DFT results

[DFT-PBE] tetragonal Ba2AlTaSe6 (P4/mmm), at 1 GPa: volumetric change = -1.721 %
[PBE+D3(BJ)] tetragonal Sb2Se (P4/nmm): N(E) within ~0.2 eV of EF = 0.443 states/eV per atom
[DFT-PBEsol] trigonal Fe2NCl (P3m1), on the lattice of Co2NCl: magnetic moment per atom = 0.92 μB/atom
[DFT-PBE] trigonal InAlPSb (P3m1), -1% biaxial strain in the (11-20) plane: theoretical energy band gap = 0.00 eV
[DFT-r2SCAN] trigonal MgGeN2 (magnesium germanium nitride) (P3m1), +6.75% shear strain between [1-100] and [0001]: strain energy = 10.36 meV/atom, shear stress component = 4.129 GPa
[DFT-r2SCAN] Mg3Y2P4 (P-43m): ρ = 2.583 g/cc, mean nearest-neighbour distance = 2.654 Å, a = 6.221 Å, avg. NN distance at the P site (5 neighbors) = 2.680 Å
[PET-OMAD-S (machine-learned potential)] monoclinic Ru2PtNi (P2/m), at 3 GPa: V/N = 13.0 Å³ per atom
[WC] HfZr3O8 (P-4m2): theoretical energy band gap = 4.10 eV
[PBE+D3(BJ)] InS (C2/m): theoretical energy band gap = 0.73 eV [lab value: InS (Pnnm): band gap = 1.9 eV (single crystal, 300 K, optical measurements)]
[DFT-r2SCAN] CePdSn (F-43m): E_form = -0.84 eV per atom
[SevenNet-l3i5 (machine-learned potential)] orthorhombic AuCuSn8 (C222), -1% biaxial strain in the (001) plane: V/N = 25.3 Å³ per atom
[DFT-r2SCAN] monoclinic SiO2 (silicon dioxide) (C2): theoretical lowest direct bandgap = 6.464 eV [lab value: SiO2 (P42/mnm): optical gap = 8.75 eV (single crystal, 290 K, optical absorption threshold)]
[DFT-PBE] trigonal PbVNSb (P3m1): E_form = -0.19 eV per atom
[CHGNet 0.3.0 (machine-learned potential)] trigonal Li2PbMgP2O8 (P-3), -1.6% uniaxial strain along [11-20]: V/N = 11.2 Å³ per atom
[r2SCAN+rVV10] tetragonal Ba2FeNbO6 (BFN) (P4/mmm), -2% biaxial strain in the (110) plane (remark: not the ground state): N(E) within ~0.2 eV of EF = 0.129 states/eV per atom, spin polarization near the Fermi level = -41.97 %, largest local spin magnetic moment μ_spin = 3.991 μB
[DFT-r2SCAN] tetragonal MnO2 (manganese dioxide) (P42nm): electron band mass = 1.28 m_0
[PBE+D3(BJ)] trigonal SnSeTe (P3m1), -1% biaxial strain in the (0001) plane: a = 4.079 Å, ρ = 6.705 g/cc, mean nearest-neighbour distance = 2.879 Å, min. Te–1NN distance = 2.957 Å
[DFT-PBE] trigonal CdZnS2 (P3m1), +2.4% biaxial strain in the (0001) plane, other dimensions held: strain energy = 9.781 meV/atom, average in-plane stress (tensile positive) = 2.889 GPa
[SCAN] SrZrCO (P3m1): electron band mass = 0.80 m_0
[DFT-PBEsol] cubic Sr2PbZrO6 (Fm-3m), at 2.5 GPa: V/N = 14.3 Å³ per atom
[DFT-PBE] tetragonal BaCaLuAsO6 (P42/mmc), -1% biaxial strain in the (001) plane: a = 5.653 Å, c lattice constant = 8.096 Å, ρ = 6.717 g/cc, mean nearest-neighbour distance = 2.082 Å, min. As–1NN distance = 1.856 Å, maximum distance from As to its first-shell neighbors = 1.877 Å
[PBE0] γ-copper iodide (F-43m), -2.25% biaxial strain in the (111) plane: theoretical energy band gap = 2.91 eV [lab value: unstrained CuI (sphalerite, F-43m): band gap = 2.95 eV (298 K, direct)]
[PET-OMAD-S (machine-learned potential)] monoclinic Cd4S3Se (Cm), -1.5% biaxial strain in the (001) plane: V/N = 25.3 Å³ per atom
[DFT-PBEsol] hexagonal TaNbN2 (P-6m2): a = 2.929 Å, c lattice constant = 11.46 Å, ρ = 11.77 g/cc, mean nearest-neighbour distance = 2.212 Å, min. Ta–1NN distance = 2.209 Å, maximum distance from Ta to its first-shell neighbors = 2.218 Å
[DFT-PBE] rhombohedral Li4AgBr5 (R-3m), on the lattice of Li4AgCl5: electron band mass = 0.47 m_0
[DFT-r2SCAN] tetragonal La3Si2 (P4/mbm), -2.4% biaxial strain in the (001) plane: V/N = 27.4 Å³ per atom
[DFT-PBE] rhombohedral Ti3C2 (R3m): V/N = 12.2 Å³ per atom
[DFT-PBEsol] CoPtSi2 (Pm), at 6 GPa: V/N = 12.7 Å³ per atom
[DFT (LDA)] cubic Ba2TiSnO6 (Fm-3m): E_form = -3.04 eV per atom
[DFT-PBE] SrIBr (P4/nmm): V/N = 39.1 Å³ per atom
[PBE+U] tetragonal Ca2TiCrO6 (P4/mmm): magnetic moment per atom = 0.22 μB/atom
[DFT-PBE] HfZrTi2Si4 (Pm), +0.5% biaxial strain in the (001) plane: V/N = 16.4 Å³ per atom